DFT results

[PBEsol] wurtzite CdTe [P63mc], Zn substituting for Cd, 1 in 18: substitution energy = 0.03 eV
[HSE06] Bi₂Se₂Te, S replacing Se (3-fold site) in a sheet, x_S = 7.14% (remark: doubtful): ionization potential = 5.83 eV
[PBEsol] CsRbNa2Cd2O4 [C2] (remark: doubtful: the cell and its end members may not have kept one structure): energy of mixing from RbNaCdO2 and CsNaCdO2 in the C2/c structure = 3.043 meV/atom
[PBEsol] Sr5Ge2Sb [Fmmm], neutral Ge-on-Sb antisite, 32-atom cell: density of states within about 0.4 eV of the Fermi level = 0.357 states/eV per atom
[r2SCAN] Ga2BiSbO8 [Cmmm], neutral Ga-on-Bi antisite, 48-atom cell: mean outward shift of the defect site's first shell of neighbours = -0.104 Å, largest shift of a host atom = 0.123 Å
[PBEsol+DMFT] Sc3Co2In4 [P-6], Fe substituting for Co (6-fold site), 1 in 6: largest lasting moment of a d shell in the paramagnet = 2.031 μB, largest instantaneous moment of a d shell = 2.354 μB
[PBEsol+D3(BJ)] Mg2CuAs2O8 [P-1], neutral Mg vacancy, 26-atom cell: net spin moment of the cell = 0.000 μB, largest spin moment on one atom = 0.000 μB
[r2SCAN+rVV10] W₃MoSeTe₇ [P3m1, #156], Bi replacing Te (site 3 of 7), 1 in every 21 substituted: lattice constant a = 3.502 Å, lattice constant c = 28.24 Å, mean distance from the doped site to its 3 nearest neighbours = 2.868 Å, change in volume per atom = -0.016 %
[PBEsol] Ni2Cu13 [P-1], (100) surface, 8.1 Å film: work function = 4.70 eV
[PBEsol] AgCuNiSn [P2₁/m, #11], (010) facet, thickness t = 6.5 Å (remark: doubtful): density of states within about 0.2 eV of the Fermi level = 0.477 states/eV per atom
[EAM (force field)] ZrTaAg [P4/nmm] (remark: without LO-TO splitting): highest zone-center phonon frequency = 175 cm⁻¹
[r2SCAN+rVV10] 2H-molybdenum ditelluride [P6₃/mmc, #194], Ge replacing Mo, 1 in every 8 substituted: substitution energy = 3.35 eV
[r2SCAN+SOC] ScZrRuIr [F4̄3m, #216], Hf replacing Sc, 1 in every 8 substituted: substitution energy = 0.20 eV
[r2SCAN+D3(BJ)] Hf₂PdGe₂ [P4/mbm, #127]: density of states within about 0.4 eV of the Fermi level = 0.356 states/eV per atom
[HSE06] Ga3Al2P2Sb3 [Cm], neutral P-on-Sb antisite (site 1 of 3), 30-atom cell: theoretical widest gap near the Fermi level = 1.262 eV, theoretical gap between filled and empty levels = 1.262 eV
[HSE06+D3(BJ)] HfTe [P4/nmm, #129], two-dimensional structure, 3-layer: theoretical band gap = 0.00 eV
[HSE06] Rb₂CuTaSe₄ [Fddd, #70], (010) facet, thickness t = 6.9 Å: surface energy = 0.18 J/m²
[PET-OMat-S (machine-learned potential)] Mg₄YCu [Cmmm, #65], Al replacing Mg (site 6 of 6), 1 in every 32 substituted: substitution energy = -0.09 eV
[r2SCAN] GdPd₂Si [Pnma, #62]: formation energy = -0.96 eV per atom
[HSE12s] InSnBi [P3m1, #156], (112̄0) facet, thickness t = 8.5 Å: theoretical band gap = 0.00 eV
[LDA] FeRhPd [P4/nmm, #129]: net magnetic moment = 0.94 μB per atom
[LDA] NbRh₈ [I4/mmm, #139], (110) facet, thickness t = 11.4 Å: density of states within about 0.2 eV of the Fermi level = 1.382 states/eV per atom
[HSE06] Cr2GaC MAX phase [P63/mmc], Au substituting for Ga, 1 in 8: density of states within about 0.4 eV of the Fermi level = 0.206 states/eV per atom, spin polarisation near the Fermi level = -12.20 %, net spin moment of the cell = 29.13 μB, largest spin moment on one atom = 2.062 μB
[MS0] Ag₂InBS₄ [I4̄, #82], (100) facet, thickness t = 13.9 Å: ionization potential = 5.31 eV
[r2SCAN+SOC] TiNbZnSn [Pmmm]: density of states within about 0.4 eV of the Fermi level = 0.479 states/eV per atom
[SevenNet-l3i5 (machine-learned potential)] V₈Ir [I4/mmm, #139]: shear modulus (Hill average) = 48.08 GPa, Young's modulus (Hill average) = 132.8 GPa, elastic constant C11 = 232.2 GPa, elastic constant C12 = 161.0 GPa, elastic constant C13 = 163.2 GPa, elastic constant C33 = 239.7 GPa
[r2SCAN] Ga3AlSeTe5 [Cm], Sb substituting for Se, 1 in 5: substitution energy = 1.51 eV
[rVV10] NaSnBr3 [Cmc21], sheet, 2 layers: hole mass (harmonic mean over directions) = 1.053 m_e
[HSE06] BaH₂SiP₄O₁₄ [P1̄, #2]: lattice constant a = 4.639 Å, lattice constant b = 6.645 Å, lattice constant c = 9.181 Å [experiment: a = 4.61, b = 6.595, c = 8.975 Å (on the paper's own axes)]
[r2SCAN-L] Pd4AgO8 [C2/m], S substituting for O (site 2 of 3), 1 in 16: density of states within about 0.4 eV of the Fermi level = 0.483 states/eV per atom
[HSEsol] Ba₂AgSi [R3m, #160], (112̄0) facet, thickness t = 4.6 Å: work function = 2.47 eV
[r2SCAN] Y₅S₆ [C2/m, #12], neutral H in an interstitial position, simulation box of 33 atoms: density of states within about 0.4 eV of the Fermi level = 0.316 states/eV per atom